First-principles data

MgBe2Nb2S6 (Pm) / r²SCAN / volume 16.9 Å³ per atom
KAs4O6Br (P6/mmm) / rev-vdW-DF2 / volume 18.1 Å³ per atom [observed: volume = 17.86 Å³/atom (diffraction)]
TlSbTeSe (P2_1/c) / r²SCAN / volume 32.4 Å³ per atom
SnGeS2 (Pmc21) / optB86b-vdW / volume 22.2 Å³ per atom